Calculated properties

r2SCAN+D3(BJ) run on AsGeSe [Pnna] finished: average volume per atom = 25.6 Å3/atom [lab value: volume = 24.94 Å³/atom (diffraction)]
DFT (PBEsol) run on In2AlGaO6 [Cm] finished: average volume per atom = 11.4 Å3/atom